Li3BO3 (P21/c): calculated and measured properties

Static dielectric constant
- calculated, PBE0: 6.83
- calculated, r²SCAN0: 6.44
- calculated, r2SCAN: 6.65
- calculated, r²SCANh: 6.55
- calculated, PBE: 7.31
- calculated, LDA: 6.62
- calculated, revPBE: 7.76
- calculated, B3LYP: 6.96
- calculated, PBEsol: 7.03
- calculated, r²SCAN+rVV10: 6.54
- calculated, HSE06: 6.84
- calculated, BLYP: 7.45
- calculated, r²SCAN+D3: 6.45
- calculated, PBE+D3: 6.82
- lab: 5 (ceramic, approximate value, microwave frequency)

Volume
- calculated, BLYP: 9.06 Å³/atom
- calculated, r²SCAN+rVV10: 8.5 Å³/atom
- calculated, B3LYP: 8.75 Å³/atom
- calculated, PBE0: 8.62 Å³/atom
- calculated, HSE06+D3: 8.2 Å³/atom
- calculated, revPBE+D3: 8.39 Å³/atom
- calculated, r²SCAN+D4: 8.51 Å³/atom
- calculated, PBEsol: 8.62 Å³/atom
- calculated, r²SCANh: 8.52 Å³/atom
- calculated, PBE: 8.91 Å³/atom
- calculated, r2SCAN: 8.59 Å³/atom
- calculated, LDA: 8.17 Å³/atom
- calculated, HSE06: 8.62 Å³/atom
- calculated, r²SCAN+D3: 8.41 Å³/atom
- lab: 8.74 Å³/atom (diffraction)